compound; symmetry; case; method; remark; computed minimum direct band gap [eV]; lab value
cubic germanium monotelluride; No. 225; -; r2SCAN+D4; -; 0.13; -
Na2SrGeS4; No. 161; -; B3LYP; -; 3.97; band gap = 3.8 eV (powder, optical absorption edge)
TlTaS3; No. 62; on the r2SCAN structure; B3LYP; -; 1.58; optical gap = 0.78 eV (at an unstated temperature)
ErBiW2O9; No. 62; -; B3LYP; 4f levels left out; 4.73; -
potassium nonahydridorhenate(VII); No. 189; on the r2SCAN structure; G₀W₀@r2SCAN; -; 8.04; -
CuNb3O8; P21/c; -; BLYP; -; 0.88; smallest direct gap = 1.45 eV (powder, optical absorption edge)
defect chalcopyrite mercury gallium selenide; No. 82; on the r2SCAN+rVV10 structure; r2SCAN0; -; 2.75; smallest direct gap = 1.95 eV (thiogallate, 300 K, optical)
orthorhombic germanium monosulfide; -; on the r2SCAN+rVV10 structure; HSE06; -; 1.70; smallest direct gap = 1.59 eV (single crystal, 295 K, photoreflectance)
NaCl-type potassium iodide; -; on the r2SCAN+rVV10 structure; G₀W₀@r2SCAN; -; 6.64; band gap = 6.34 eV
Ca10Ge16B6O51; No. 32; on the r2SCAN structure; r2SCAN0; -; 6.15; -
Cd4As2I3; No. 205; on the r2SCAN+rVV10 structure; r2SCAN0; -; 3.14; -
monoclinic thallium gallium diselenide; -; -; HSE06; -; 2.18; -
rutile MgF2; P42/mnm; on the r2SCAN structure; r2SCAN with spin-orbit coupling; -; 8.07; band gap = 12.2 eV
skutterudite CoAs3; Im-3; -; HSE06; -; 0.61; band gap = 0.25 eV (thermal gap, approximate)
silicon-I; -; on the r2SCAN structure; DD-r2SCANH; -; 3.17; smallest direct gap = 3.5 eV (approximate value)
NaSb; P21/c; on the r2SCAN+rVV10 structure; QSGW with the vertex; -; 1.30; band gap = 0.82 eV